Calculated properties

According to GGA-PBE, LiPbLaHf3O9 [P3m1] has a cell volume per atom of 14.4 Å³ per atom.
At the GGA-PBEsol level, zinc-blende CdS [F-43m] (+1.5% uniaxial strain along [001]) (remark: without LO-TO splitting) shows a highest Γ-point phonon frequency of 237 cm⁻¹. As measured, CdS (F-43m) has a highest zone-centre phonon of 246 cm⁻¹ (film, 4.1 nm, 100 K, in situ resonant Raman).
At the GGA-PBEsol level, PbSnS2 [Cm] (-1.5% biaxial strain in the (010) plane) shows a cell parameter a of 21.07 Å, a b of 4.165 Å, a cell parameter along the c axis of 7.027 Å, a calculated density of 6.685 g/cm³, an average nearest-neighbor distance of 2.847 Å and a shortest Sn nearest-neighbour distance of 2.810 Å. Experimentally, unstrained PbSnS2 (teallite, Pnma) has a density of 6.501 g/cm³.
According to GGA-PBE, TaWCN [Pmm2] (uniaxially strained by +3% along [001]) has a cell parameter a of 2.860 Å, a b of 2.929 Å, a cell parameter along the c axis of 5.252 Å, a calculated density of 14.75 g/cm³, an average nearest-neighbor distance of 2.215 Å and a shortest Ta nearest-neighbour distance of 2.249 Å.
According to GGA-PBE, Cd3Zn3TeS2Se3 [P31m] has a cell volume per atom of 26.3 Å³ per atom.
At the GGA-PBEsol level, Mn6ZnSnC2 [P4/mmm] shows a cell parameter a of 3.817 Å, a cell parameter along the c axis of 7.638 Å, a calculated density of 8.025 g/cm³, an average nearest-neighbor distance of 2.063 Å, a shortest C nearest-neighbour distance of 1.898 Å and a maximum first-shell C–neighbour separation r_max of 1.920 Å.
According to LDA, a sheet of NbW2S6 (-1.2% uniaxial strain along a shortest lattice vector) has a work function Φ of 5.99 eV.
According to GGA-PBE, β-MoGe2 [I4/mmm] (-1% biaxial strain in the (001) plane) has a cell volume per atom of 15.5 Å³ per atom. As measured, unstrained MoGe2 (Pnma) has a volume of 15.65 Å³/atom (diffraction).
At the GGA-PBEsol level, Mn3Co2Ni [P4/mmm] (+1.6% isotropic strain within the (001) plane) shows an electronic density of states near the Fermi level (within about 0.2 eV) of 0.859 states/eV per atom, a spin polarization P close to the Fermi level of 55.47 %, a largest atomic spin magnetic moment of 3.083 Bohr magnetons, a strain energy per atom of 5.298 meV per atom and a half-trace of the in-plane stress tensor (compression negative) of 4.694 GPa.
At the GGA-PBE level, MnCrGa2 [Fm-3m] shows a formation energy of 0.02 eV per atom.
At the MACE-MPA-0 (machine-learned potential) level, NbMoCN [P3m1] shows a c44 of 117.5 GPa, a ν_VRH of 0.329, a speed of sound (longitudinal, polycrystalline) of 7.776 km s⁻¹, a S-wave velocity of the polycrystalline material of 3.928 km s⁻¹ and a Debye temperature ΘD from the average sound velocity of 593.5 K.
At the HSE06@PBE level, alpha-Si3N4 [P31c] shows a theoretical Eg (direct) of 6.168 eV. Experiment gives it an optical gap of 5.6 eV (powder, diffuse reflectance edge).
According to r²SCAN+D4, In4Se3S [P3m1] has a me* of 0.12 m₀.
At the GGA-PBEsol level, In2Ga3Sb5 [Imm2] (uniaxially strained by -2.4% along [100]) shows a strain energy per atom of 4.104 meV per atom and a uniaxial normal stress (compression negative) of -1.761 GPa.
According to MS2, a two-dimensional (2D) nanosheet of InGaS2 (+3% in-plane uniaxial strain perpendicular to the shortest lattice vector, other dimensions fixed) has a theoretical band gap Eg of 2.06 eV.
At the WC level, InGaAsP [Cm] ((010)-plane biaxial strain: -3%, cell clamped out of plane) shows a directional harmonic mean hole mass ⟨1/mh*⟩⁻¹ of 0.112 m₀, a strain energy per atom of 23.28 meV per atom and a half-trace of the in-plane stress tensor (compression negative) of -5.406 GPa.
At the MACE-MPA-0 (machine-learned potential) level, In2AlP2As [P3m1] (on the lattice of In2GaP2As) shows a Voigt–Reuss–Hill shear modulus of 29.11 GPa, a Young's modulus (Voigt–Reuss–Hill average) of 76.36 GPa, a c11 of 115.6 GPa, a c12 of 49.18 GPa, a c13 of 38.50 GPa and a c33 of 124.0 GPa.
At the GGA-PBEsol level, high quartz (SiO2) (uniaxially strained by -2.4% along [1-100]) shows a strain energy per atom of 3.180 meV per atom and a uniaxial normal stress (compression negative) of -2.819 GPa.
At the r²SCAN level, Cd7ZnSe8 [P3m1] (+2.4% shear strain between [11-20] and [0001]) shows a me* of 0.10 m₀.
According to GGA-PBEsol, Co2NF [R3m] has a cell volume per atom of 10.8 Å³ per atom.
At the LDA level, rock-salt AgF [Fm-3m] (-1% isotropic strain within the (110) plane) shows a cell volume per atom of 13.9 Å³ per atom. Experiment gives unstrained AgF (Fm-3m) a volume of 14.89 Å³/atom (diffraction).
According to PET-OMAD-S (machine-learned potential), antifluorite Mg2Sn [Fm-3m] has a K0 of 43 GPa. Measurements on it find a bulk modulus of 41 GPa.
According to SevenNet-0+D3(BJ) (machine-learned potential), ZnSnP2 [Aem2] has a cell volume per atom of 22.4 Å³ per atom.
According to SCAN, WMoN2 [P63/mmc] (remark: doubtful: it includes the strain energy of another functional's geometry) has a formation energy of -0.32 eV per atom.